First-principles data

When CuRuWTi in P4mm is calculated with PET-OMat-S (machine-learned potential), the second-order elastic constant C44 is 93.79 GPa and the ν_VRH is 0.389.
When Hg₅Se₂Te₃ in R3m is calculated with PET-MAD-S 1.6 (machine-learned potential), the second-order elastic constant C44 is 7.85 GPa, the ν_VRH is 0.385, the polycrystalline P-wave velocity is 2.653 km/s, the shear sound speed (polycrystalline) is 1.149 km/s and the Debye temperature (elastic) is 120.2 K.
When InGa2YN4 in P-42m is calculated with SevenNet-0 (machine-learned potential), the second-order elastic constant C44 is 58.68 GPa.
When GaIn₃Se₃S in P3m1 is calculated with PET-OMAD-S+D3(BJ) (machine-learned potential), the second-order elastic constant C44 is 13.73 GPa and the ν_VRH is 0.277.
We ran rVV10 on Au (gold) and found that its second-order elastic constant C44 is 26.35 GPa, its ν_VRH is 0.437, its polycrystalline P-wave velocity is 2.996 km/s, its shear sound speed (polycrystalline) is 1.004 km/s and its Debye temperature (elastic) is 128.8 K. In experiments on Au (Fm-3m), the C44 is 42 GPa (fcc), the Poisson's ratio is 0.42 (fcc, as drawn), the longitudinal speed of sound is 3240 m/s (293 K, hard drawn), the transverse speed of sound is 1200 m/s (293 K, hard-drawn) and the Debye temperature is 162 K (0 K, from elastic constants).
We ran PET-OMat-S (machine-learned potential) on Al₂Ru₃Cu in P3̄m1 and found that its second-order elastic constant C44 is 76.39 GPa, its ν_VRH is 0.309, its polycrystalline P-wave velocity is 6.071 km/s, its shear sound speed (polycrystalline) is 3.193 km/s and its Debye temperature (elastic) is 448.3 K.
We ran PET-OMat-S (machine-learned potential) on Ni₂Co₂RuSi₁₀ in R3m and found that its second-order elastic constant C44 is 49.11 GPa, its ν_VRH is 0.361, its polycrystalline P-wave velocity is 6.445 km/s, its shear sound speed (polycrystalline) is 3.003 km/s and its Debye temperature (elastic) is 423.1 K.
We ran MACE-MPA-0 (machine-learned potential) on Au₃AlTh₂ in P6̄m2 and found that its second-order elastic constant C44 is 33.97 GPa, its ν_VRH is 0.347, its polycrystalline P-wave velocity is 3.357 km/s, its shear sound speed (polycrystalline) is 1.624 km/s and its Debye temperature (elastic) is 190.9 K.
We ran SevenNet-0 (machine-learned potential) on TaWCN in P3m1 and found that its second-order elastic constant C44 is 67.36 GPa, its ν_VRH is 0.365, its polycrystalline P-wave velocity is 5.364 km/s, its shear sound speed (polycrystalline) is 2.471 km/s and its Debye temperature (elastic) is 373.5 K.
We ran r2SCAN+rVV10 on CsCl-type RhMn and found that its second-order elastic constant C44 is 112.9 GPa, its maximum local spin moment is 3.706 μB, its ν_VRH is 0.293, its polycrystalline P-wave velocity is 5.749 km/s, its shear sound speed (polycrystalline) is 3.109 km/s and its Debye temperature (elastic) is 431.4 K. In experiments on RhMn (tetragonal CuAu (L1_0) type, P4/mmm), the ordered moment is 2.3 μB (for Mn, 77 K, neutron diffraction).
When Al₅Co in R3̄c is calculated with MACE-MPA-0 (machine-learned potential), the second-order elastic constant C44 is 28.83 GPa.
We ran MACE-MPA-0 (machine-learned potential) on Zn₄P₂S in P4/mmm and found that its second-order elastic constant C44 is 25.23 GPa.
We ran MACE-MPA-0+D3(BJ) (machine-learned potential) on BiSbSe2Te in R3m and found that its second-order elastic constant C44 is 19.33 GPa and its ν_VRH is 0.309.
When MgSr₃O₄ in P4/mmm (in the unit cell of Ca₃MgO₄) is calculated with SevenNet-0 (machine-learned potential), the second-order elastic constant C44 is 27.03 GPa, the ν_VRH is 0.370, the polycrystalline P-wave velocity is 6.964 km/s, the shear sound speed (polycrystalline) is 3.161 km/s and the Debye temperature (elastic) is 449.2 K.
When ZrHfBa₃O₇ in I4mm is calculated with MACE-MPA-0 (machine-learned potential), the second-order elastic constant C44 is 52.92 GPa.
We ran rigid-ion Morse (force field) on Ti₃SrBa₂O₉ in Pmm2 (remark: doubtful) and found that its second-order elastic constant C44 is 127.5 GPa, its ν_VRH is 0.270, its polycrystalline P-wave velocity is 7.043 km/s, its shear sound speed (polycrystalline) is 3.956 km/s and its Debye temperature (elastic) is 563.6 K.
When Pd (palladium) is calculated with r²SCAN, the second-order elastic constant C44 is 63.35 GPa. Experiment gives Pd (Fm-3m) a C44 of 70.8 GPa (fcc, single crystal).
We ran MACE-MPA-0+D3(BJ) (machine-learned potential) on ZrSSe in P3m1 and found that its second-order elastic constant C44 is 7.92 GPa.
We ran PBE on Ni in Fm-3m and found that its second-order elastic constant C44 is 129.5 GPa and its maximum local spin moment is 0.669 μB. Experiment gives Ni (Fm-3m) a C44 of 118 GPa (fcc, single crystal) and an ordered moment of 0.62 μB (for Ni, neutron scattering).
We ran GFN1-xTB (tight binding) on hcp Ag in P63/mmc and found that its second-order elastic constant C44 is 23.49 GPa.
We ran MACE-MPA-0 (machine-learned potential) on LuY₃O₆ in R3 and found that its second-order elastic constant C44 is 67.58 GPa.
When Al₂W₃Ti₃C₄ in P3m1 is calculated with PET-OMat-S (machine-learned potential), the second-order elastic constant C44 is 145.1 GPa.
When NbTaN₂ in P3m1 is calculated with PET-MAD-S 1.6 (machine-learned potential), the second-order elastic constant C44 is 42.94 GPa.
We ran MACE-MPA-0 (machine-learned potential) on Al₂Cu₂Ti₃ in I4mm and found that its second-order elastic constant C44 is 91.11 GPa, its ν_VRH is 0.298, its polycrystalline P-wave velocity is 6.372 km/s, its shear sound speed (polycrystalline) is 3.417 km/s and its Debye temperature (elastic) is 462.0 K.
When InAgLa₆ in P6̄m2 is calculated with PBEsol, the second-order elastic constant C44 is 9.18 GPa.
When GeSSe in P3m1 is calculated with PBE+D3(BJ), the second-order elastic constant C44 is 12.49 GPa.
When GaInAsBi in R3m is calculated with PBE (remark: doubtful), the second-order elastic constant C44 is 19.31 GPa, the ν_VRH is 0.290, the polycrystalline P-wave velocity is 3.347 km/s, the shear sound speed (polycrystalline) is 1.822 km/s and the Debye temperature (elastic) is 191.9 K.
We ran SevenNet-0 (machine-learned potential) on Co₃LaB₄O₁₂ in R32 and found that its second-order elastic constant C44 is 20.08 GPa and its ν_VRH is 0.436.
When AlGa₄N₅ in R3̄m is calculated with SevenNet-l3i5 (machine-learned potential), the second-order elastic constant C44 is 85.39 GPa, the ν_VRH is 0.299, the polycrystalline P-wave velocity is 7.357 km/s, the shear sound speed (polycrystalline) is 3.939 km/s and the Debye temperature (elastic) is 618.8 K.
When SnSi₂Ge₃ in I4̄m2 is calculated with GFN1-xTB (tight binding), the second-order elastic constant C44 is 35.73 GPa.
We ran PET-OMat-S (machine-learned potential) on hcp Mg in P63/mmc and found that its second-order elastic constant C44 is 18.83 GPa, its ν_VRH is 0.241, its polycrystalline P-wave velocity is 5.691 km/s, its shear sound speed (polycrystalline) is 3.325 km/s and its Debye temperature (elastic) is 387.9 K. Experiment gives Mg (P63/mmc) a C44 of 16.4 GPa (hcp, single crystal), a Poisson's ratio of 0.291, a longitudinal speed of sound of 5.77 km/s (polycrystal, 295 K), a transverse speed of sound of 3.05 km/s (drawn, annealed) and a Debye temperature of 405 K (0 K, calorimetric, low-temperature heat capacity).
We ran PBE+D3 on ZnGeN₂ (zinc germanium nitride) in R3m and found that its second-order elastic constant C44 is 66.18 GPa.